Task: estimate the r²SCAN result for a neutral interstitial H atom (H_i) in Nb2S3Te [Pmn21] (24-atom cell).
Answer: density of states within about 0.4 eV of the Fermi level 0.550 states/eV per atom

Q: What does GGA-PBE give for a (010)-oriented SnIn surface [C2/m] (11.8 Å film) (remark: doubtful: it includes the strain energy of another functional's geometry)?
A: The surface energy is 0.3 J/m2.

Q: What does PET-MAD-S 1.6 (machine-learned potential) give for the (11-20) surface of CuPt-ordered In2AsSb [R3m] (8.9 Å film)?
A: The surface energy is 0.5 J/m2.

Q: What does PET-OMat-S (machine-learned potential) give for the (11-20) surface of wurtzite AlP [P63mc] (13.5 Å film)?
A: The surface energy is 0.8 J/m2.

Task: estimate the GGA-PBE result for neutral interstitial Al (Al_i) in GaAlP2 [Pmn21] (32-atom cell, from the pure elements).
Answer: formation energy 3.8 eV

Task: estimate the GGA-PBE result for Ti2TaVSi4 [Pmm2].
Answer: lattice constant a 3.522 Å, lattice constant b 7.474 Å and lattice constant c 4.436 Å

Q: What does r²SCAN give for a 2D sheet of Hf3Se5S?
A: The calculated band gap is 1.2 eV.

Task: estimate the GGA-PBEsol result for a 2D sheet of CdTiCl6.
Answer: lattice constant a 6.431 Å and height between the outermost atoms 2.769 Å

Experiment gives Al0.2Ga0.8As (alloy, F-43m) a band gap of 1.7 eV (film, host layers of quantum well solar cell).
Q: What does HSE give for a neutral vacancy on the As sublattice (VAs) (site 3 of 5) in Ga4AlAs5 [Cm] (30-atom cell)?
A: The calculated widest gap near the Fermi level is 0.888 eV, the calculated gap between filled and empty levels is 0.020 eV, the net spin moment of the cell is 1 μB and the largest spin moment on one atom is 0.163 μB.

Q: What does GGA-PBEsol give for a (001)-oriented PdNiSi2 surface [P21] (13.9 Å film)?
A: The work function is 4.7 eV.

In the lab, the (110) surface of ZnTe (F-43m) shows a surface energy of 0.56 J/m² ((110) face, fracture energy, fracture experiments).
Task: estimate the GGA-PBE result for a (110)-oriented ZnTe surface (10.9 Å film).
Answer: surface energy 0.2 J/m2

Task: estimate the revPBE result for an Al dopant on a Cd site (AlCd) (12-fold site) in KCd13 [Fm-3c] (1 in 26) (remark: doubtful: the k-mesh, or the interpolation on it, may be too coarse).
Answer: density of states within about 0.4 eV of the Fermi level 0.211 states/eV per atom

Q: What does MACE-MPA-0 (machine-learned potential) give for a (100)-oriented CoNiCu surface [I4mm] (3.7 Å film)?
A: The surface energy is 2.1 J/m2.

Task: estimate the GGA-PBEsol result for Cd4ZnS2Se3 [Imm2].
Answer: lattice constant a 4.150 Å, lattice constant b 20.79 Å, lattice constant c 5.876 Å, density 5.346 g/cm³, mean distance to the nearest neighbour 2.478 Å and shortest distance between two atoms 2.330 Å

When Ag (Fm-3m) is measured, the mean surface energy is 1.13 J/m² (solid-vapor).
Task: estimate the r²SCAN result for a (0001)-oriented 2H-Ag surface (4.7 Å film).
Answer: surface energy 0.9 J/m2

Experiment gives bulk InSb (zincblende, F-43m) a band gap of 0.18 eV (298 K).
Q: What does GGA-PBE give for a (11-20)-oriented wurtzite InSb surface (4.7 Å film)?
A: The calculated smallest direct gap is 1.400 eV.

Task: estimate the GGA-PBE result for the (010) surface of Ba2PdO3 [Immm] (8.3 Å film).
Answer: ionization energy 3.0 eV

Q: What does GGA-PBEsol give for a neutral Ni-on-Al antisite defect (NiAl) (next to 6 Al, 2 Rh and 6 Ru) in Ru2RhNiAl4 [Pmm2] (32-atom cell)?
A: The density of states within about 0.4 eV of the Fermi level is 0.381 states/eV per atom.

Q: What does MACE-MPA-0 (machine-learned potential) give for the (110) surface of CrB4 [Immm] (4.9 Å film)?
A: The surface energy is 2.2 J/m2.

Measurements on LiIO3 (P63) find a volume of 13.44 Å³/atom (diffraction).
Task: estimate the MACE-MPA-0 (machine-learned potential) result for hexagonal LiIO3.
Answer: volume 14 Å³/atom

Task: estimate the MACE-MPA-0+D3(BJ) (machine-learned potential) result for a neutral O vacancy (site 2 of 4) in HAl5O8 [P63mc] (28-atom cell, from the pure elements).
Answer: formation energy 8.0 eV

Q: What does MACE-MPA-0 (machine-learned potential) give for a (100)-oriented Ag3PS4 surface [Pmn21] (3.8 Å film)?
A: The surface energy is 0.3 J/m2.

Q: What does DFT-LDA give for Au3TaS2Te2 [Cmm2] (under -0.8% of biaxial strain in the (010) plane (on the ordered crystal's own axes))?
A: The calculated widest gap near the Fermi level is 0.588 eV and the calculated gap between filled and empty levels is 0.588 eV.

Task: estimate the PET-OMAD-S (machine-learned potential) result for a (100)-oriented YAlGe surface [Cmcm] (8.1 Å film).
Answer: surface energy 1.3 J/m2

Task: estimate the PBEsol+D3 result for a neutral vacancy on the As sublattice (VAs) in CuPt-ordered Ga2PAs (28-atom cell).
Answer: calculated gap between filled and empty levels 0.000 eV

Q: What does r²SCAN give for an In dopant on a Si site (InSi) in CaF2-type NiSi2 (1 in 16)?
A: The substitution energy is 0.9 eV.

Q: What does GGA-PBEsol give for PdPtTe2 [P-3m1]?
A: The formation energy is -0.3 eV/atom.

As measured, SiO2 (amorphous) has an ionisation energy of 9.4 eV.
Q: What does r²SCAN give for the (001) surface of moganite (SiO2) [C2/c] (3.4 Å film)?
A: The ionization energy is 8.8 eV.

Task: estimate the PET-OMat-S+D3(BJ) (machine-learned potential) result for a 2D sheet of ZrTe5 [Cmcm] (2 layers).
Answer: cleavage energy 0.3 J/m2

Q: What does PW91 give for a (11-20)-oriented Al2PAs surface [R3m] (9.9 Å film)?
A: The ionization energy is 5.5 eV.

Q: What does r²SCAN give for the (11-20) surface of InScO3 [R3c] (5.5 Å film)?
A: The electron affinity is 4.2 eV.

Task: estimate the r²SCAN result for a La dopant on an Y site (LaY) in YAl2 [Fd-3m] (1 in 8).
Answer: substitution energy 0.4 eV